DFT (PBEsol) run on Ta3P5 in Cmcm, -1.5% biaxial strain in the (010) plane (remark: doubtful: this method may have relaxed the cell to another structure than the given one) finished: volume per atom = 16.9 Å3/atom
DFT (PBEsol) run on AgSbF6 in R-3, at 3 GPa finished: volume per atom = 14.1 Å3/atom [experiment: AgSbF6 (Ia-3) at ambient pressure: volume 14.70 Å³/atom (diffraction)]
HISS+SOC run on ordered GaP0.5Sb0.5 in R3m finished: volume per atom = 24.0 Å3/atom
DFT (PBEsol) run on Al3PAs2 in Imm2, -3% biaxial strain in the (001) plane finished: volume per atom = 21.4 Å3/atom
DFT (PBEsol) run on SrV2O6 in C2/m, +2.4% biaxial strain in the (010) plane finished: volume per atom = 13.4 Å3/atom [experiment: unstrained SrV2O6 (Pnma): volume 12.49 Å³/atom (diffraction)]
r²SCAN+SOC run on CsRb2BiF6 in R3, +1% biaxial strain in the (0001) plane finished: volume per atom = 23.3 Å3/atom
rVV10 run on CuZn2Al in I-4m2 finished: volume per atom = 14.5 Å3/atom
HISS run on Ti5SnIn2O2 in I4/mmm finished: volume per atom = 15.8 Å3/atom
rev-vdW-DF2 run on ZrS2 in R-3m finished: volume per atom = 23.1 Å3/atom
DFT (r2SCAN) run on ordered Hf0.75Zr0.25O2 in P-4m2, -1.5% biaxial strain in the (100) plane finished: volume per atom = 10.9 Å3/atom
hybrid DFT (HSE06) run on TaNb2W3 in P4/mmm finished: volume per atom = 16.7 Å3/atom
AM05 run on TiPtSi in F-43m, +1% biaxial strain in the (001) plane finished: volume per atom = 16.7 Å3/atom